{"compound": "ilmenite-type manganese metastannate", "experimental value": "volume 12.02 Å³/atom (diffraction)", "method": "PET-OMat-S (machine-learned potential)", "atomic volume [Å³ per atom]": 12.6}
{"compound": "rhombohedral VAuC2O6", "space_group": "R-3, no. 148", "method": "PET-OMat-S (machine-learned potential)", "atomic volume [Å³ per atom]": 11.6}
{"compound": "tetragonal SnSi4C5", "space_group": "I-4m2, no. 119", "method": "GFN1-xTB (tight binding)", "atomic volume [Å³ per atom]": 11.7}
{"compound": "B20 RuGe", "method": "GGA-PBE", "atomic volume [Å³ per atom]": 14.6}